1. ZnCrPO5 [P-1]: r2SCAN meta-GGA maximum spin magnetic moment on a single atom 2.471 μ_B
2. SrLaCoH$_{6}$ [F$\bar{4}$3m]: rev-vdW-DF2 (remark: doubtful) maximum spin magnetic moment on a single atom 0.524 μ_B
3. CdCoOS [P4/nmm]: HISS maximum spin magnetic moment on a single atom 2.522 μ_B
4. Ba2LaRuO6 [P-1]: r2SCAN meta-GGA (remark: not the ground state; doubtful: differences from other cells or methods may come from unequal k-meshes, smearings or other settings) maximum spin magnetic moment on a single atom 1.819 μ_B [lab value: ordered moment 1.96 μB (powder, for Ru, neutron diffraction)]
5. Rb$_{2}$NaMnF$_{6}$ [I4/mmm], (100) surface, 5.9 Å thick film: HSE06 hybrid DFT maximum spin magnetic moment on a single atom 3.426 μ_B
6. FeNi$_{5}$Ga$_{2}$ [I4/mmm], (100) surface, 3.7 Å thick film: r2SCAN meta-GGA maximum spin magnetic moment on a single atom 3.321 μ_B
7. WMo2Cr [F-43m], (110) surface, 6.5 Å film: DFT (PBEsol) maximum spin magnetic moment on a single atom 0.848 μ_B
8. PbN3Cl [P21/m], S substituting for Cl, 1 in 6: DD-r²SCANH maximum spin magnetic moment on a single atom 0.391 μ_B
9. MnNiSe$_{2}$O$_{8}$ [P$\bar{3}$m1]: DFT-LDA (remark: not the ground state) maximum spin magnetic moment on a single atom 4.789 μ_B
10. Ba$_{2}$CuWO$_{6}$ [I4/mmm]: r2SCAN meta-GGA maximum spin magnetic moment on a single atom 0.711 μ_B
11. Cu$_{2}$FeAlO$_{4}$ [P$\bar{3}$m1], (11$\bar{2}$0) surface, 5.6 Å thick film: HSE06 hybrid DFT maximum spin magnetic moment on a single atom 4.110 μ_B
12. trirutile magnesium ditantalate, Mn-on-Mg substitution, 1 out of 4: r2SCAN meta-GGA (remark: doubtful: differences from other cells or methods may come from unequal k-meshes, smearings or other settings) maximum spin magnetic moment on a single atom 4.277 μ_B
13. TlCrO$_{2}$Cl$_{2}$ [Pmm2]: LDA+U maximum spin magnetic moment on a single atom 2.955 μ_B
14. Sr3Gd4O9 [R3]: r2SCAN meta-GGA maximum spin magnetic moment on a single atom 6.910 μ_B
15. GdAlH$_{6}$ [R$\bar{3}$m]: HSE06 hybrid DFT maximum spin magnetic moment on a single atom 6.857 μ_B
16. TiAu$_{2}$Cu [P4/mmm], (110) surface, 4.2 Å thick film: r2SCAN meta-GGA (remark: doubtful) maximum spin magnetic moment on a single atom 1.014 μ_B